{"compound": "cadmium indium sulfide", "space_group": "Fd3̄m", "method": "mBJ", "conduction-band effective mass [m_e]": 0.21, "observed": "electron mass 0.19 m_e (single crystal, density-of-states mass from Seebeck and Hall measurements)"}
{"compound": "Mn₂PBr", "space_group": "R3̄m", "system": "in the Mn₂PCl lattice", "method": "PBE", "average nearest-neighbour interatomic distance [Å]": 2.507, "avg. NN distance at the Br site (6 neighbors) [Å]": 2.921}
{"compound": "Cd2Bi2O7", "space_group": "Fd-3m", "method": "MACE-MPA-0 (machine-learned potential)", "min. optical phonon freq. at Γ (imag. as negative) [cm⁻¹]": 56.20}
{"compound": "PbBiO₂Cl", "space_group": "Cmcm", "system": "[010], [001] shear strain component = +2.25%", "method": "PBE", "average nearest-neighbour interatomic distance [Å]": 2.495, "minimum first-shell coordination distance d_min of Bi [Å]": 2.244, "longest center-to-vertex distance in the Bi coordination polyhedron [Å]": 2.250}
{"compound": "GdCo₂Si₂", "space_group": "I4/mmm", "system": "+1.2% [001] uniaxial strain", "method": "PBE", "volume [Å³ per atom]": 15.0}
{"compound": "Sc₈AlInN₁₀", "space_group": "R3̄m", "system": "at 3 GPa", "method": "HSE06", "computed Eg [eV]": 1.15}
{"compound": "YSc₂InN₄", "space_group": "P2/m", "system": "+3.6% biaxial strain parallel to (001)", "method": "LAK", "volume [Å³ per atom]": 13.6}
{"compound": "YSc₄N₅", "space_group": "R3̄m", "method": "PBEsol", "formation energy [eV atom⁻¹]": -2.02}
{"compound": "HfZr₃O₈", "space_group": "P4̄m2", "system": "+0.8% biaxial strain parallel to (001)", "method": "PW91", "computed Eg [eV]": 3.86}
{"compound": "Cd₂ZnTe₃", "space_group": "Imm2", "system": "-1% biaxial strain parallel to (010)", "method": "PBEsol", "a-axis lattice constant [Å]": 4.433, "b-axis length [Å]": 13.58, "c [Å]": 6.304, "calculated density [g/cc]": 5.889, "average nearest-neighbour interatomic distance [Å]": 2.682, "minimum first-shell coordination distance d_min of Zn [Å]": 2.623}
{"compound": "α-GeTe", "space_group": "R3m", "system": "+0.5% uniaxial strain along [11-20]", "method": "PET-MAD-S 1.6 (machine-learned potential)", "min. optical phonon freq. at Γ (imag. as negative) [cm⁻¹]": 109.0}
{"compound": "Y₃Fe₄Zn₄", "space_group": "I4̄3m", "method": "PBE", "magnetization M [μB/atom]": 0.60}
{"compound": "Cu2CdGeO4", "space_group": "I4mm", "method": "r2SCAN", "volume [Å³ per atom]": 12.2}
{"compound": "octalithium plumbate", "space_group": "R3̄", "system": "[11̄00], [0001] shear strain component = +4.5%", "method": "PBEsol", "average nearest-neighbour interatomic distance [Å]": 1.927, "minimum first-shell coordination distance d_min of Li [Å]": 1.859, "longest center-to-vertex distance in the Li coordination polyhedron [Å]": 2.138}
{"compound": "titanium monosilicide", "space_group": "Cmmm", "system": "+1.5% biaxial strain parallel to (001)", "method": "PET-OMAD-S (machine-learned potential)", "remark": "without LO-TO splitting", "highest-frequency Γ mode without LO–TO splitting [cm⁻¹]": 364}
{"compound": "BaSn₂PAs", "space_group": "P4mm", "system": "in the BaZn₂PAs lattice", "method": "rev-vdW-DF2", "mean density of states in a window of roughly ±0.2 eV centred on EF [states/eV per atom]": 0.801}
{"compound": "NaCl-type tin monophosphide", "method": "PBEsol", "mean density of states in a window of roughly ±0.2 eV centred on EF [states/eV per atom]": 0.325, "Fermi velocity averaged over the Fermi surface [10⁵ m/s]": 13.88}
{"compound": "Mo₃Pd", "space_group": "Pm3̄m", "system": "in the Mo₃Ni lattice", "method": "EAM (force field)", "min. optical phonon freq. at Γ (imag. as negative) [cm⁻¹]": 132.4}
{"compound": "LiMg₆GaO₈", "space_group": "P4/mmm", "system": "-2% [110] uniaxial strain", "method": "PBE", "static relative permittivity": 14.3}
{"compound": "Cu₂AuSb", "space_group": "F4̄3m", "method": "PBEsol", "remark": "without LO-TO splitting", "highest-frequency Γ mode without LO–TO splitting [cm⁻¹]": 109}
{"compound": "ilmenite-type magnesium metastannate", "space_group": "R3̄", "method": "PBEsol", "static relative permittivity": 10.4, "observed": "MgSnO3 (phase not stated): static permittivity 33 (ceramic, 293 K, at 1 MHz)"}
{"compound": "lithium hexafluorostannate", "space_group": "P3̄1m", "method": "PW91", "conduction-band effective mass [m_e]": 0.83}
{"compound": "HfZrS₂Se₂", "space_group": "P3m1", "system": "+2.4% biaxial strain parallel to (0001)", "method": "PET-MAD-S 1.6+D3(BJ) (machine-learned potential)", "E_strain [meV atom⁻¹]": 11.67, "average of the two in-plane principal stresses (tension taken as positive) [GPa]": 3.237}
{"compound": "tungsten trisulfide", "space_group": "P4/nmm", "method": "PBE+D3(BJ)", "a-axis lattice constant [Å]": 6.309, "c [Å]": 5.701, "calculated density [g/cc]": 4.098, "average nearest-neighbour interatomic distance [Å]": 2.217, "d_min(W–any atom) [Å]": 2.124}
{"compound": "cesium dibromochloride", "space_group": "P4/mmm", "method": "PBE+D3(BJ)", "computed Eg [eV]": 1.61}
{"compound": "PbCdTe2", "space_group": "I4/mcm", "method": "r2SCAN", "formation energy [eV atom⁻¹]": -0.39}
{"compound": "Ge₆SiC₅", "space_group": "Cm", "system": "at 12 GPa", "method": "r2SCAN", "mean density of states in a window of roughly ±0.4 eV centred on EF [states/eV per atom]": 0.161}
{"compound": "alpha-Ti", "space_group": "P63/mmc", "method": "r2SCAN", "volume [Å³ per atom]": 17.3, "observed": "volume 17.66 Å³/atom (diffraction)"}
{"compound": "W₃TlO₉", "space_group": "P6mm", "system": "-2.4% biaxial strain parallel to (101̄0)", "method": "PET-OMat-S (machine-learned potential)", "volume [Å³ per atom]": 14.1}
{"compound": "hexagonal DyH3O3", "space_group": "P63/m", "method": "PBE", "volume [Å³ per atom]": 9.0, "observed": "volume 8.74 Å³/atom (diffraction)"}
{"compound": "TaNb₃N₄", "space_group": "C2", "method": "PBEsol", "avg. NN distance at the N site (6 neighbors) [Å]": 2.219}
{"compound": "hexagonal sodium antimonide", "space_group": "P6₃/mmc", "method": "PBE+D3(BJ)", "volume [Å³ per atom]": 28.6, "observed": "volume 29.48 Å³/atom (diffraction)"}